First-principles data

| formula | symmetry | system | theory | remark | result | experimental value |
|---|---|---|---|---|---|---|
| BaRh2Sb | R-3m, rhombohedral | (10-10) facet, film 3.9 angstroms in thickness | DFT-HSE06 | - | workfunction 2.85 eV | - |
| AlB2-type tungsten diboride | P6/mmm, hexagonal | - | DFT (LDA) | - | average volume per atom 8.6 Å³ per atom | volume = 8.03 Å³/atom (diffraction) |
| wolframite-type gallium orthotantalate | P2/c, monoclinic | Pt at the Ga position, sublattice concentration 1/4 | DFT-HSE06 | - | substitution energy 5.03 eV | - |
| caesium tetraiodomercurate (Cs2HgI4) | P21, monoclinic | neutral Cs self-interstitial, 28-atom simulation cell, with respect to the elemental phases | DFT (LDA) | doubtful: it includes the strain energy of another functional's geometry | formation energy E_f -1.19 eV | - |
| Hf3Zr3NiSb2 | P31m, trigonal | neutral interstitial H atom, 27-atom simulation cell, with respect to the elemental phases | MACE-MPA-0 (machine-learned potential) | - | formation energy E_f -0.59 eV | - |
| MgZn2F6 | P-31m | - | SevenNet-0 (machine-learned potential) | - | C44 48.36 GPa; ν_VRH 0.316; longitudinal acoustic velocity (polycrystalline average) 5.789 km s⁻¹; isotropic aggregate V_S 3.002 km s⁻¹; elastic Debye temperature θ_D 441.1 K | - |
| Al2GeS | I-42d, tetragonal | (1 1 0) facet, film 5.9 angstroms in thickness | DFT (LDA) | - | workfunction 5.02 eV | - |
| CaZn4Ge3 | P4/mmm, tetragonal | - | DFT (LDA) | - | mean density of states in a window of roughly ±0.4 eV centred on E_F 0.210 states/eV per atom | - |
| AuAlS2 | C2/c, monoclinic | (0 0 1) facet, film 8.8 angstroms in thickness | DFT-PBEsol | - | CBM depth below vacuum 3.93 eV | - |
| strontium orthogermanate (Sr2GeO4) | Fddd, orthorhombic | (0 1 0) facet, film 7.8 angstroms in thickness | OFR2 | - | ionization potential (IP) 5.18 eV | - |
| Mg3Y3PdGa2 | P31m, trigonal | - | DFT-r2SCAN | - | mean density of states in a window of roughly ±0.4 eV centred on E_F 0.670 states/eV per atom | - |
| Sn4Pb3GeSe2Te6 | Pm, monoclinic | - | DFT-PBEsol | - | average distance from Ge to its 6 nearest neighbors 2.966 Å; average distance from Pb to its 6 nearest neighbors 3.182 Å | - |